DFT (PBEsol) run on NdRh2Ge2 (I4/mmm, No. 139) finished: volume = 17.7 A^3/atom [experiment: volume = 17.87 Å³/atom (diffraction)]
r2SCAN meta-GGA run on CdO (cadmium oxide) (P6_3mc, No. 186), neutral O monovacancy (V_O) (site 2 of 2), simulation box of 32 atoms finished: average outward movement of the atoms coordinating the defect site = -0.198 Å, maximum host-atom displacement = 0.329 Å
SevenNet-0 (machine-learned potential) run on Ti3Ir2Si3 (Cmcm), Cu substituting for Ir, 1 in 12 finished: substitution energy E_sub = 1.17 eV
DFT-LDA run on YZn2Sn2 (Cmcm, No. 63), (001) facet, 8.6 Å thin film finished: density of states within about 0.2 eV of the Fermi energy = 0.589 states/eV per atom
DFT (PBEsol) run on Ca2Pt3PdGe4 (C222, No. 21), Ge-site Bi (Bi_Ge) (site 2 of 3), 1 in every 12 substituted finished: substitution energy E_sub = 1.21 eV
r2SCAN meta-GGA run on PdRhSe3 (R-3, No. 148), Rh-site Nb (Nb_Rh), 1 in every 6 substituted finished: substitution energy E_sub = -0.76 eV
DFT (PBEsol) run on V4Fe5Al (P4/mmm, No. 123) finished: density of states within about 0.2 eV of the Fermi energy = 1.011 states/eV per atom, spin polarization ratio near the Fermi energy = 60.28 %, Voigt–Reuss–Hill shear modulus = 89.19 GPa, Young's modulus (Voigt–Reuss–Hill average) = 237.3 GPa, elastic stiffness constant C11 = 345.2 GPa, elastic stiffness constant C12 = 167.0 GPa
r2SCAN meta-GGA run on CaGa4 (C2/m), (010) surface, 9.1 Å film finished: average nearest-neighbor distance = 2.627 Å, extent of the slab's atomic coordinates along the surface normal = 8.793 Å, minimum distance between any two atoms = 2.426 Å
HSE06 hybrid DFT run on Y5P4S (I4/m, No. 87), (110) facet, 12.5 Å thin film finished: computed band gap = 0.00 eV
r2SCAN meta-GGA run on TaNb2SiC4 (P3m1, No. 156), neutral Ta monovacancy (V_Ta), simulation box of 32 atoms finished: average outward movement of the atoms coordinating the defect site = 0.086 Å, maximum host-atom displacement = 0.125 Å
r2SCAN meta-GGA run on Ta8Rh, (110) film, about 14 Å thick, with V for the outermost Ta (remark: doubtful) finished: WF = 4.20 eV
r2SCAN meta-GGA run on inverse perovskite La3InN, neutral N monovacancy (V_N), simulation box of 40 atoms finished: density of states within about 0.4 eV of the Fermi energy = 0.591 states/eV per atom
HISS run on TbNi4Au (F-43m, No. 216) finished: density of states within about 0.4 eV of the Fermi energy = 0.450 states/eV per atom, spin polarization ratio near the Fermi energy = -45.40 %, largest on-site spin moment = 6.284 μB
r2SCAN meta-GGA run on ZrPtIn (F-43m, No. 216), Pt-site Ni (Ni_Pt), 1 in every 8 substituted finished: unit cell dimension a = 6.379 Å, mean dopant-site bond length (CN = 8) = 2.659 Å, per-atom volume change ΔV/V_0 = -1.439 %
TM run on In3Se2 (R-3m), (10-11) surface, 7.0 Å film (remark: doubtful: it includes the strain energy of another functional's geometry) finished: E_surf = 0.59 J/m^2
OFR2 run on Ta3B2 (P4/mbm, No. 127), Ta-site Sb (Sb_Ta) (12-fold site), 1 in every 18 substituted (remark: doubtful: it includes the strain energy of another functional's geometry) finished: substitution energy E_sub = 3.12 eV
DFT (PBEsol) run on BeCdSi2P4 (I-4, No. 82) finished: θ_D from elastic constants = 491.9 K
WC run on monoclinic BaBiO3 (C2/m), C substituting for O (3-fold site), 16.7% C finished: density of states within about 0.4 eV of the Fermi energy = 0.374 states/eV per atom
r2SCAN meta-GGA run on MgAuAg3 (Cmcm, No. 63), (110) facet, 7.9 Å thin film (remark: doubtful: the k-mesh, or the interpolation on it, may be too coarse) finished: WF = 4.05 eV
r2SCAN meta-GGA run on Rb2ZrCl2I4 (C2/m, No. 12), (001) facet, 6.4 Å thin film finished: computed band gap = 2.34 eV
DFT (PBEsol) run on Rh3Pb2S2 (R-3m, No. 166), Pb-site Cd (Cd_Pb) (6-fold site), 1 in every 8 substituted finished: density of states within about 0.4 eV of the Fermi energy = 0.414 states/eV per atom
HSE06 hybrid DFT run on Pb2SnSeTe2 (P3m1), (11-20) surface, 4.4 Å film finished: average nearest-neighbor distance = 2.893 Å, extent of the slab's atomic coordinates along the surface normal = 2.211 Å, minimum distance between any two atoms = 2.744 Å
MACE-MPA-0 (machine-learned potential) run on LaGd3Cd12 (P-6m2, No. 187) finished: K_0 = 43 GPa
r2SCAN+rVV10 run on InGaSTe, sheet (remark: doubtful) finished: IP = 5.20 eV